First-principles data

| Crystal | Symmetry | Case | experiment | Method | Remark | Result |
|---|---|---|---|---|---|---|
| Ni4B3 | C2/c | -1% biaxial strain in the (001) plane | - | DFT (PBEsol) | - | DOS near EF (about ±0.4 eV) 0.399 states/eV per atom |
| D023-ZrGa3 | I4/mmm | - | - | DFT (PBE) | - | DOS near EF (about ±0.2 eV) 0.229 states/eV per atom |
| K2MnCoF6 | P4/mmm, tetragonal | - | - | DFT (PBEsol) | not the ground state | cell parameter a 4.074 Å; cell parameter along the c axis 8.280 Å; theoretical density 3.699 g/cm^3; average nearest-neighbour interatomic distance 2.195 Å; shortest Co nearest-neighbour distance 2.037 Å; longest center-to-vertex distance in the Co coordination polyhedron 2.050 Å |
| IrAl3 | R-3m | -2.4% uniaxial strain along [1-100] | - | LAK | - | DOS near EF (about ±0.2 eV) 0.347 states/eV per atom |
| WMoSe4 | Pmma | - | WMoSe4 (alloy, P63/mmc): smallest direct gap = 1.56 eV (optical absorption at room temperature) | HSE06@PBE | - | calculated minimum direct energy gap 1.584 eV |
| TiVO4 | Cmmm | +1% uniaxial strain along [001], other dimensions held | - | DFT (PBE) | - | DOS near EF (about ±0.2 eV) 0.497 states/eV per atom; spin polarisation near the Fermi level 99.95 %; max. atomic spin moment ms 1.096 μB |
| Ag4Bi | Ccce | at 1.5 GPa | - | DFT-LDA | - | DOS near EF (about ±0.2 eV) 0.317 states/eV per atom |
| Mo2Al | Fm-3m, cubic | - | - | r2SCAN meta-GGA | - | calculated band gap 0.00 eV |
| WMoS4 | - | two-dimensional crystal, +0.75% equibiaxial in-plane strain | - | DFT-LDA | - | strain energy Es 1.634 meV/atom; mean in-plane 2D stress (positive = tensile) 1.347 N/m |
| CsCl-type YAu | - | - | - | r2SCAN meta-GGA | - | C44 35.34 GPa; Poisson's ratio from the Hill-averaged bulk and shear moduli 0.331; longitudinal acoustic velocity (polycrystalline average) 3.714 km/s; transverse elastic wave velocity in the polycrystal 1.868 km/s; Debye temperature from elastic constants 219.0 K |
| zinc-blende GaP | F-43m | +2% biaxial strain in the (110) plane, other dimensions held | unstrained GaP (zincblende, F-43m): band gap = 2.25 eV (300 K) | DFT (PBEsol) | - | calculated band gap 1.31 eV |
| tetragonal ZnF2 | - | -1.5% uniaxial deformation along [001] | - | DFT (PBE) | - | strain energy Es 1.068 meV/atom; uniaxial stress (tension positive) -1.700 GPa |
| In2Ga2Se3Te | P3m1, trigonal | - | - | HSE03 | - | calculated minimum direct energy gap 0.493 eV |
| HfZrSnSe6 | P3m1, trigonal | - | - | rev-vdW-DF2 | - | heat of formation -1.02 eV atom⁻¹ |
| Hg2BeTe3 | P3m1, trigonal | - | - | MACE-MPA-0 (machine-learned potential) | - | C44 14.18 GPa; Poisson's ratio from the Hill-averaged bulk and shear moduli 0.333; longitudinal acoustic velocity (polycrystalline average) 2.973 km/s; transverse elastic wave velocity in the polycrystal 1.488 km/s; Debye temperature from elastic constants 156.5 K |
| Li6NbAsO8 | P2 | +3% uniaxial strain along [010], other dimensions held | - | vdW-DF-C09 | - | electron band mass 1.32 m_e |
| Au4In5Ga3 | P-43m | - | - | MACE-MPA-0 (machine-learned potential) | - | heat of formation -0.22 eV atom⁻¹ |
| NiIrCo | P3m1, trigonal | shear strain of +3% between the [0001] and [11-20] directions | - | DFT (PBEsol) | doubtful | average nearest-neighbour interatomic distance 2.447 Å; shortest Ni nearest-neighbour distance 2.403 Å; longest center-to-vertex distance in the Ni coordination polyhedron 2.625 Å |
| TaRu3 | Pm-3m, cubic | +1.5% uniaxial deformation along [110] | - | LAK | - | volume 15.2 Å³/atom |
| PbSiC2 | P3m1 | - | - | r2SCAN meta-GGA | doubtful | relative permittivity εr (electronic contribution, averaged over directions) 9.954; static refractive index n(0) averaged over directions 3.155 |
| Cd3Ag2 | P4/mmm, tetragonal | - | - | PET-OMat-S (machine-learned potential) | - | volume 20.0 Å³/atom |
| InBP2 | P-4m2, tetragonal | - | - | PET-OMat-S (machine-learned potential) | - | lowest zone-center optical phonon frequency (negative if imaginary) 105.9 cm-1 |
| Zr3CN | R3c, rhombohedral | - | - | DFT-LDA | - | heat of formation -1.34 eV atom⁻¹ |
| Na2TaOsO6 | R-3, rhombohedral | - | - | CHGNet 0.3.0 (machine-learned potential) | without LO-TO splitting | highest phonon wavenumber at q = 0 (without LO–TO splitting) 765 cm-1 |